Benchmark for C9H6O3W (P21/m)

### Volume
| source | value | notes |
|---|---|---|
| r2SCAN+rVV10 | 11.02 Å³/atom | calculated |
| lab | 11.76 Å³/atom | 208 K, diffraction |